DFT results

When rhombohedral ordered Cd0.375Zn0.625Se0.5Te0.5 (R3m, rhombohedral) is calculated with PET-OMat-S (machine-learned potential), the cell volume per atom is 29.0 Å³/atom.
We ran r²SCAN on monoclinic W4HfTa (C2/m, monoclinic) and found that its cell volume per atom is 17.0 Å³/atom.
We ran GGA-PBEsol on monoclinic Rh2MnTeO8 (P2/m, monoclinic) (remark: doubtful) and found that its cell volume per atom is 10.5 Å³/atom.
We ran PET-MAD-S 1.6 (machine-learned potential) on hexagonal AlInS3 (P6_3/mmc, hexagonal) ((10-10) plane strained biaxially by -2%) and found that its cell volume per atom is 20.3 Å³/atom.
We ran r²SCAN on CaMoF6 (Fm-3m) and found that its cell volume per atom is 18.7 Å³/atom.
When orthorhombic Mn2InYO7 (Imma, orthorhombic) is calculated with r²SCAN, the cell volume per atom is 10.7 Å³/atom.
We ran PET-OMat-S+D3(BJ) (machine-learned potential) on thiourea (CH4N2S) (Pnma, orthorhombic) (P = 8 GPa) and found that its cell volume per atom is 7.9 Å³/atom. Measurements on CH4N2S (Pnma) at ambient pressure find a volume of 11.27 Å³/atom (diffraction).
We ran MACE-MPA-0 (machine-learned potential) on tetragonal Al3Ag3Co2 (P4/mmm, tetragonal) and found that its cell volume per atom is 14.6 Å³/atom.
We ran DFT-LDA on hcp In and found that its cell volume per atom is 24.7 Å³/atom. In the lab, In (I4/mmm) shows a volume of 26.02 Å³/atom (diffraction).
When La12PdAuIn4 (P-62m) (-0.75% biaxial strain in the (0001) plane) is calculated with PET-OMat-S (machine-learned potential), the cell volume per atom is 32.3 Å³/atom.
When cubic AlZnAgSc (F-43m, cubic) is calculated with HSE12, the cell volume per atom is 17.2 Å³/atom.
When tetragonal CoRu2MgC (P4/mmm, tetragonal) is calculated with DFT-LDA, the cell volume per atom is 11.9 Å³/atom.
When Ni3B (I-42m) is calculated with MACE-MPA-0 (machine-learned potential), the cell volume per atom is 9.3 Å³/atom. In experiments on Ni3B (Pnma), the volume is 9.48 Å³/atom (293 K, diffraction).
We ran GGA-PBEsol on VRh3 (Pm-3m) and found that its cell volume per atom is 13.2 Å³/atom. Measurements on it find a volume of 13.66 Å³/atom (diffraction).
We ran GGA-PBEsol on tetragonal Cu3PSe4 (I-42m, tetragonal) and found that its cell volume per atom is 20.1 Å³/atom. As measured, Cu3PSe4 (Pmn21) has a volume of 20.45 Å³/atom (diffraction).
We ran GGA-PBEsol on Ta5C6 (Cmmm) (remark: doubtful: the cells may differ in a second way, such as a distortion that only some of them made, so their differences needn't come from the stated change) and found that its cell volume per atom is 11.6 Å³/atom.
When rhombohedral ordered In0.5Ga1.5NAs (R3m, rhombohedral) (P = 8 GPa) is calculated with HSE, the cell volume per atom is 16.5 Å³/atom.
When cubic FeMo3 (Pm-3n, cubic) is calculated with AM05, the cell volume per atom is 14.2 Å³/atom.
We ran PET-OMAD-S (machine-learned potential) on trigonal ordered Ga2BiAs0.75Sb0.25 (P3m1, trigonal) and found that its cell volume per atom is 27.8 Å³/atom.
We ran r²SCAN on tetragonal Sn4CdSe5 (I4/m, tetragonal) (P = 3 GPa) and found that its cell volume per atom is 25.3 Å³/atom.
When tetragonal Ni2Ag7 (I4/mmm, tetragonal) (input symmetry Immm) is calculated with PET-OMat-S (machine-learned potential), the cell volume per atom is 16.2 Å³/atom.
When In3Al2Sb2As3 (Imm2) (+2% biaxial strain in the (010) plane) is calculated with GGA-PBEsol, the cell volume per atom is 29.1 Å³/atom.
When cubic AlIrMnNb (F-43m, cubic) is calculated with r²SCAN, the cell volume per atom is 14.1 Å³/atom.
We ran MACE-MPA-0 (machine-learned potential) on rhombohedral Ga6InSb7 (R3m, rhombohedral) and found that its cell volume per atom is 30.7 Å³/atom.